Calculated properties

We ran DFT-PBEsol on intermetallic NiAl7 in C2/m, #12 (-1.5% biaxial strain in the (001) plane) (remark: doubtful: the k-mesh, or the interpolation on it, may be too coarse) and found that its density of electronic states g(E) within roughly 0.2 eV on either side of the Fermi level is 0.399 states/eV per atom.
When Cu2Nb3S6Te in Amm2, #38 is calculated with DFT-PBEsol, the E_f is -0.86 eV/atom.
We ran PBE+D3(BJ) on zirconium(IV) molybdate in P-3m1, #164 (-1.5% biaxial strain in the (0001) plane) and found that its mean clamped-ion dielectric constant is 3.969, its isotropically averaged refractive index n(λ → ∞) is 1.992 and its double refraction (n_e − n_o) is -0.151.
When the lutetium lead vanadium oxide LuPb2VO6 in P4/mmm, #123 is calculated with CHGNet 0.3.0 (machine-learned potential), the wavenumber of the lowest-lying optical phonon at the Brillouin zone centre (negative if imaginary) is -303.9 cm⁻¹.
When intermetallic Fe2Co3Ni2 in I4mm, #107 (+2.4% uniaxial strain along [110]) is calculated with PET-OMat-S (machine-learned potential), the V/N is 11.1 A^3/atom.
When intermetallic Fe2RhCo in P4/mmm, #123 (+3.38% shear strain between [100] and [001]) is calculated with vdW-DF-C09, the density of electronic states g(E) within roughly 0.2 eV on either side of the Fermi level is 0.826 states/eV per atom, the Fermi velocity averaged over the Fermi surface is 2.828 10⁵ m/s, the spin polarization near E_F is -65.68 %, the maximum spin magnetic moment on a single atom is 2.894 μ_B, the strain energy E_s is 5.714 meV atom⁻¹ and the shear component of the stress tensor is 4.072 GPa.
When the magnesium copper vanadium oxide MgCu2VO4 in P-6m2, #187 is calculated with DFT-PBE, the V/N is 11.7 A^3/atom.
In the lab, Pb0.5Sn0.5Te (alloy, cubic rocksalt, Fm-3m) shows a highest zone-centre phonon of 29.04 cm⁻¹ (5 K, inelastic neutron scattering). When the lead tin telluride PbSnTe2 in R-3m, #166 is calculated with DFT-PBE (remark: without LO-TO splitting), the highest optical phonon frequency at Γ is 107 cm⁻¹.
When a sheet of Ge2SeTe (+2% uniaxial strain in its plane, at right angles to a shortest lattice vector, other dimensions held) is calculated with rev-vdW-DF2, the hole conductivity effective mass (directional harmonic mean) is 0.159 m_e, the strain energy E_s is 1.570 meV atom⁻¹ and the uniaxial stress as force per unit width (positive for tension) is 1.082 N/m.
When In4P2AsSb in Pmm2 (+2.25% uniaxial strain along [010]) is calculated with GFN1-xTB (tight binding), the V/N is 28.9 A^3/atom.
When the cobalt chromium vanadium oxide Co2CrVO6 in C2, #5 is calculated with PBE+U, the maximum spin magnetic moment on a single atom is 2.880 μ_B.
When SnSi5C6 in Pm (+1.5% biaxial strain in the (001) plane) is calculated with GFN1-xTB (tight binding), the conduction-band effective mass is 0.43 m_e.
When a sheet of Ga2SeS is calculated with PET-MAD-S 1.6 (machine-learned potential), the average in-plane Young's modulus of the sheet is 78.37 N/m.
We ran DFT (LDA) on CrGaS2I2 in Pmm2, #25 and found that its maximum spin magnetic moment on a single atom is 2.653 μ_B.
When intermetallic YHg in Pm-3m, #221 (+1% biaxial strain in the (001) plane) is calculated with rSCAN, the density of electronic states g(E) within roughly 0.2 eV on either side of the Fermi level is 0.802 states/eV per atom, the Fermi velocity averaged over the Fermi surface is 4.559 10⁵ m/s, the strain energy E_s is 1.464 meV atom⁻¹ and the average in-plane normal stress (+ tensile, − compressive) is 0.894 GPa.
We ran DFT-PBEsol on intermetallic CoCuAl2 in P4/mmm, #123 and found that its V/N is 12.1 A^3/atom.
When tungsten dioxydifluoride in Pmc21, #26 (-2% biaxial strain in the (100) plane) is calculated with HSE06@PBE, the theoretical minimum direct band gap is 4.392 eV.
We ran PBE+D3(BJ) on tungsten diarsenide in I4/mmm, #139 (remark: doubtful: it relaxed to a cell whose proportions differ from the given one's by over 8%) and found that its wavenumber of the lowest-lying optical phonon at the Brillouin zone centre (negative if imaginary) is 142.5 cm⁻¹.
We ran DFT-PBEsol on SnGe2Si3N8 in C2 (+2% biaxial strain in the (001) plane, other dimensions held) and found that its mean nearest-neighbour distance is 1.792 Å, its minimum first-shell distance around Sn is 2.007 Å and its maximum first-shell bond length around tin is 2.008 Å.
When the manganese iron telluride Mn2FeTe3 in R32, #155 (-0.75% biaxial strain in the (0001) plane) is calculated with DFT-PBE, the density of electronic states g(E) within roughly 0.4 eV on either side of the Fermi level is 1.013 states/eV per atom, the spin polarization near E_F is -39.65 %, the maximum spin magnetic moment on a single atom is 3.608 μ_B, the strain energy E_s is 0.562 meV atom⁻¹ and the average in-plane normal stress (+ tensile, − compressive) is -0.597 GPa.
We ran DFT (r2SCAN) on a sheet of ordered W0.5Mo0.5Se2 (remark: doubtful: it includes the strain energy of another functional's geometry) and found that its E_f is -0.67 eV/atom.
We ran DFT (LDA) on the aluminum zirconium tantalum carbide AlZrTaC3 in C2/m, #12 (remark: doubtful: it includes the strain energy of another functional's geometry) and found that its energy relative to the Imm2 ordering is 12.47 meV atom⁻¹.
We ran PET-OMAD-S (machine-learned potential) on ordered Ga0.875Al0.125P0.375As0.625 in Cm, #8 (+3% uniaxial strain along [001], other dimensions held) and found that its strain energy E_s is 7.662 meV atom⁻¹ and its applied uniaxial stress (σ > 0 for tension) is 3.682 GPa.
We ran DFT-PBEsol on Li5NCl2 in R-3m, #166 and found that its theoretical minimum direct band gap is 2.081 eV.
When the lead tin titanium oxide Pb3SnTi2O9 in Cmmm, #65 is calculated with DFT-PBEsol, the theoretical energy gap is 2.32 eV.
When Nb2Se8I in I422, #97 is calculated with PET-OMat-S (machine-learned potential), the E_f is -0.56 eV/atom.
When Ruddlesden-Popper dibarium stannate in I4/mmm, #139 (-2.4% biaxial strain in the (001) plane) is calculated with CHGNet 0.3.0+D3(BJ) (machine-learned potential), the wavenumber of the lowest-lying optical phonon at the Brillouin zone centre (negative if imaginary) is 65.80 cm⁻¹.
When intermetallic Ni3Pd in Cmmm, #65 is calculated with DFT (LDA), the density of electronic states g(E) within roughly 0.2 eV on either side of the Fermi level is 1.610 states/eV per atom, the Fermi velocity averaged over the Fermi surface is 2.578 10⁵ m/s, the spin polarization near E_F is -51.58 % and the maximum spin magnetic moment on a single atom is 0.557 μ_B.
We ran DFT-PBE on intermetallic PdAu in R-3m, #166 (-1% biaxial strain in the (10-10) plane) and found that its density of electronic states g(E) within roughly 0.2 eV on either side of the Fermi level is 0.640 states/eV per atom, its Fermi velocity averaged over the Fermi surface is 5.142 10⁵ m/s, its strain energy E_s is 2.171 meV atom⁻¹ and its average in-plane normal stress (+ tensile, − compressive) is -1.929 GPa.
We ran DFT-PBEsol on GeSi2N4 in Imma, #74 (-0.8% biaxial strain in the (001) plane) and found that its hole conductivity effective mass (directional harmonic mean) is 0.698 m_e, its strain energy E_s is 2.012 meV atom⁻¹ and its average in-plane normal stress (+ tensile, − compressive) is -4.412 GPa.
We ran r²SCAN+rVV10 on the calcium neodymium vanadium oxide CaNdV2O5 in P4/mmm, #123 (remark: doubtful) and found that its density of electronic states g(E) within roughly 0.2 eV on either side of the Fermi level is 0.589 states/eV per atom.
We ran rigid-ion Morse (force field) on BaSrTi2O6 in P4mm (-1.5% biaxial strain in the (001) plane) (remark: doubtful) and found that its V/N is 12.3 A^3/atom.